Simulation summary

1. GeSi₁₁ (space group R3): GW (G0W0@r2SCAN) theoretical largest spacing between adjacent energy levels near the Fermi level 0.907 eV, theoretical gap between the highest occupied and lowest unoccupied levels 0.907 eV
2. NaAgV2O4F4 (space group P2/c), neutral Cu interstitial, 48-atom cell: HSE06 (remark: doubtful) theoretical largest spacing between adjacent energy levels near the Fermi level 1.355 eV
3. pyrochlore In₂Si₂O₇, substitutional Co on the Si site, substitution level 1/8: r2SCAN+rVV10 theoretical largest spacing between adjacent energy levels near the Fermi level 1.302 eV, theoretical gap between the highest occupied and lowest unoccupied levels 0.663 eV
4. 1T-TiS₂, substitutional Sn on the S site, substitution level 1/18: HSE06 theoretical largest spacing between adjacent energy levels near the Fermi level 0.409 eV, theoretical gap between the highest occupied and lowest unoccupied levels 0.000 eV; vs experimental value: undoped TiS2 (1T, P-3m1): band gap 0.17 eV
5. pyrite-type MgO₂, substitutional Co on the Mg site, substitution level 1/16: r²SCAN (remark: doubtful: two programs disagree under PBEsol) theoretical largest spacing between adjacent energy levels near the Fermi level 2.002 eV, theoretical gap between the highest occupied and lowest unoccupied levels 2.002 eV; vs experimental value: MgO2 (Pa-3): optical gap 4.41 eV (nanostructure, UV-Vis absorption)
6. ZnFr₂F₄ (space group I4/mmm), substitutional O on the F site (next to 1 Zn), substitution level 1/20: HSE06 (remark: doubtful) theoretical largest spacing between adjacent energy levels near the Fermi level 2.907 eV
7. Pb4Cd3SnSe8 (space group Pm), neutral Sn-on-Pb antisite (site 1 of 4), 32-atom cell: HSE12s theoretical largest spacing between adjacent energy levels near the Fermi level 0.710 eV, theoretical gap between the highest occupied and lowest unoccupied levels 0.710 eV
8. alpha-V₂Zn₃O₈, substitutional Ir on the vanadium site, substitution level 1/4: HSE06 theoretical largest spacing between adjacent energy levels near the Fermi level 2.483 eV, theoretical gap between the highest occupied and lowest unoccupied levels 2.483 eV; vs experimental value: undoped V2Zn3O8 (Cmce): band gap 2.96 eV (powder, UV-vis absorption edge with integrating sphere)